DFT results

orthorhombic PtSi in Pnma (biaxially strained by +2.4% in the (001) plane, cell otherwise fixed) was studied in GGA-PBE, where its average nearest-neighbor distance ⟨d$_{NN}$⟩ equals 2.452 angstrom, its minimum first-shell distance around Si equals 2.452 angstrom and its maximum distance from Si to its first-shell neighbors equals 2.970 angstrom. monoclinic Ru$_{2}$GeSi in P2$_{1}$ was studied in mBJ, where its computed band gap E$_{g}$ equals 0.20 eV. In the lab, RuSi0.5Ge0.5 (alloy, P213) shows a band gap of 0.2 eV (electrical transport). cubic CuNi in Pm$\bar{3}$m was studied in WC, where its average Fermi velocity equals 2.147 10⁵ m/s and its largest local spin magnetic moment μ$_{spin}$ equals 0.014 Bohr magnetons. orthorhombic ZnMgSi$_{4}$O$_{10}$ in Amm2 was studied in SevenNet-0 (machine-learned potential) (remark: without LO-TO splitting), where its highest-frequency Γ mode without LO–TO splitting equals 884 cm⁻¹. Within HSE06@PBE, tetragonal K$_{3}$Cl$_{2}$Br in I4/mmm (uniaxial strain ε = +2% along [110]) is found to have a computed smallest direct gap of 5.919 eV. An atomically thin sheet of RuPO$_{3}$ was studied in GGA-PBEsol (remark: doubtful), where its work function equals 5.19 eV. orthorhombic AgLaSe$_{2}$ in P2$_{1}$2$_{1}$2$_{1}$ was studied in r²SCAN, where its harmonic average of the effective mass of holes over crystal directions equals 0.731 m0. Ni3ZnC in Pm-3m was studied in DFT-LDA, where its formation energy per atom equals -0.10 eV atom⁻¹. orthorhombic Al$_{6}$CoIr$_{5}$ in Cmmm was studied in GGA-PBEsol, where its total magnetic moment per atom equals 0.05 μ_B/atom. Within PBE+D3(BJ), monoclinic SiO$_{2}$ in C2 is found to have an atomic volume of 17.0 Å^3/atom. In experiments on SiO2 (P3221), the volume is 12.56 Å³/atom (298 K, diffraction). PtCoSi in Pm (on the lattice of PtPdSi) was studied in RPBE, where its total magnetic moment per atom equals 0.36 μ_B/atom. cubic CdCl$_{2}$ in Fm$\bar{3}$m was studied in PBE0@PBE, where its computed smallest direct gap equals 4.498 eV. Measurements on CdCl2 (R-3m) find a band gap of 6.4 eV (single crystal, near-normal-incidence reflectance). Within PET-OMat-S (machine-learned potential), cubic NaSb in Fm$\bar{3}$m is found to have a formation energy per atom of 0.24 eV atom⁻¹. As measured, NaSb (P21/c) has a formation enthalpy of -62.75 kJ/mol (298.15 K, National Bureau of Standards selected value). monoclinic Al$_{4}$P$_{3}$As in Cm was studied in r²SCAN+D3(BJ), where its harmonic average of the effective mass of holes over crystal directions equals 0.342 m0, its arithmetic mean of the Voigt and Reuss shear moduli equals 50.09 GPa, its Hill Young's modulus E$_{H}$ equals 126.5 GPa, its Voigt-Reuss-Hill Poisson ratio ν$_{VRH}$ equals 0.263 and its theoretical Vickers hardness (H$_{v}$, empirical model) equals 7.564 GPa. Within GGA-PBE, Nb2CO in P3m1 (on the lattice of Nb2CN) is found to have an average nearest-neighbor distance ⟨d$_{NN}$⟩ of 1.989 angstrom and an average O-site bond length (4 nearest neighbors) of 2.169 angstrom. Within r²SCAN, tetragonal Cu$_{2}$CoTi in P4mm is found to have a computed band gap E$_{g}$ of 0.00 eV.